{"compound": "Na3FeF6", "space_group": "P21/c", "system": "neutral Fe vacancy, 40-atom cell", "method": "DFT-r2SCAN", "calculated largest eigenvalue gap in the neighborhood of the Fermi level [eV]": 0.603, "calculated energy gap between occupied and unoccupied states [eV]": 0.332}
{"compound": "Hg2 O3 Zn1", "space_group": "Cmc21", "system": "neutral oxygen monovacancy (2-fold site), periodic cell with 36 atoms", "method": "r2SCAN0", "calculated largest eigenvalue gap in the neighborhood of the Fermi level [eV]": 1.907, "calculated energy gap between occupied and unoccupied states [eV]": 1.907}
{"compound": "Mg1 O7 Zn6", "space_group": "R3", "system": "neutral oxygen monovacancy (site 2 of 3), periodic cell with 28 atoms", "method": "vdW-DF2", "calculated largest eigenvalue gap in the neighborhood of the Fermi level [eV]": 2.076, "calculated energy gap between occupied and unoccupied states [eV]": 2.076}
{"compound": "Br4 Hg1 Na2", "space_group": "Cmmm", "system": "neutral sodium monovacancy, periodic cell with 28 atoms", "method": "DFT-HSE06", "calculated largest eigenvalue gap in the neighborhood of the Fermi level [eV]": 2.853, "calculated energy gap between occupied and unoccupied states [eV]": 0.000, "total spin moment ms of the cell [μB]": 1, "largest on-site spin moment [μB]": 0.116}
{"compound": "Br6 Na1 Rb2 Rh1", "space_group": "P-3m1", "system": "neutral rubidium monovacancy, periodic cell with 30 atoms", "method": "DD-PBE0", "remark": "doubtful: the k-mesh, or the interpolation on it, may be too coarse", "calculated largest eigenvalue gap in the neighborhood of the Fermi level [eV]": 1.690, "calculated energy gap between occupied and unoccupied states [eV]": 1.690}
{"compound": "Ba1 O4 W1", "space_group": "C2/c", "system": "cadmium dopant on a tungsten site, 1 out of 4", "method": "DFT-HSE06", "remark": "doubtful", "calculated largest eigenvalue gap in the neighborhood of the Fermi level [eV]": 2.561}
{"compound": "Ga2Al2AsSb3", "space_group": "C2", "system": "neutral Ga interstitial, 32-atom cell", "method": "DFT-HSE06", "calculated largest eigenvalue gap in the neighborhood of the Fermi level [eV]": 0.970, "calculated energy gap between occupied and unoccupied states [eV]": 0.000}
{"compound": "O5 V1 Y2", "space_group": "C2/c", "system": "sulfur dopant on an oxygen site (site 2 of 5), 1 out of 20", "method": "DFT-HSE06", "calculated largest eigenvalue gap in the neighborhood of the Fermi level [eV]": 2.495, "calculated energy gap between occupied and unoccupied states [eV]": 2.495, "total spin moment ms of the cell [μB]": 4, "largest on-site spin moment [μB]": 0.769}
{"compound": "Al4 As1 In2 Sb5", "space_group": "P1", "system": "tin dopant on an indium site (next to 1 As and 3 Sb), 1 out of 4", "method": "DFT-PBEsol", "calculated largest eigenvalue gap in the neighborhood of the Fermi level [eV]": 0.275, "calculated energy gap between occupied and unoccupied states [eV]": 0.000}
{"compound": "O3 S1", "space_group": "P21/c", "system": "selenium dopant on an oxygen site (site 2 of 3), 1 out of 24", "method": "HSE06+D3(BJ)", "calculated largest eigenvalue gap in the neighborhood of the Fermi level [eV]": 5.017, "calculated energy gap between occupied and unoccupied states [eV]": 5.017}
{"compound": "NaNbO3", "space_group": "R3c", "system": "Hg substituting for Na, 1 in 8", "method": "DFT (LDA)", "calculated largest eigenvalue gap in the neighborhood of the Fermi level [eV]": 1.972, "calculated energy gap between occupied and unoccupied states [eV]": 0.048, "observed": "undoped NaNbO3 (perovskite, Pbcm): band gap 3.3 eV"}
{"compound": "Cd3HgTe4", "space_group": "Pmm2", "system": "Al substituting for Cd (site 2 of 2), 1 in 12", "method": "AK13", "calculated largest eigenvalue gap in the neighborhood of the Fermi level [eV]": 1.194, "calculated energy gap between occupied and unoccupied states [eV]": 0.000, "observed": "Cd0.75Hg0.25Te (alloy, F-43m): optical gap 1.15 eV (film, electrodeposited as x = 0.72, annealed at 300 C with Hg loss, optical absorption)"}
{"compound": "ZnAl2Se3Te", "space_group": "P1", "system": "Cu substituting for Zn, 1 in 5", "method": "RS-DDH", "calculated largest eigenvalue gap in the neighborhood of the Fermi level [eV]": 1.957, "calculated energy gap between occupied and unoccupied states [eV]": 0.900, "total spin moment ms of the cell [μB]": 1, "largest on-site spin moment [μB]": 0.272}
{"compound": "M'-YTaO4", "space_group": "P2/c", "system": "Na substituting for Ta, 25% Na", "method": "DFT-PBEsol", "calculated largest eigenvalue gap in the neighborhood of the Fermi level [eV]": 3.144, "calculated energy gap between occupied and unoccupied states [eV]": 0.302, "observed": "YTaO4 (P2/c): optical gap 5.1 eV (at an unstated temperature, from absorption and luminescence, on a powder)"}
{"compound": "Lu2SiO5", "space_group": "P21/c", "system": "Ni substituting for Si, 1 in 4", "method": "DFT-PBEsol", "calculated largest eigenvalue gap in the neighborhood of the Fermi level [eV]": 2.671, "calculated energy gap between occupied and unoccupied states [eV]": 0.467, "observed": "undoped Lu2SiO5 (C2/c): optical gap 6.6 eV (8 K)"}
{"compound": "Na4 O5 U1", "space_group": "I4/m", "method": "DD-r2SCANH", "calculated largest eigenvalue gap in the neighborhood of the Fermi level [eV]": 5.674, "calculated energy gap between occupied and unoccupied states [eV]": 5.674}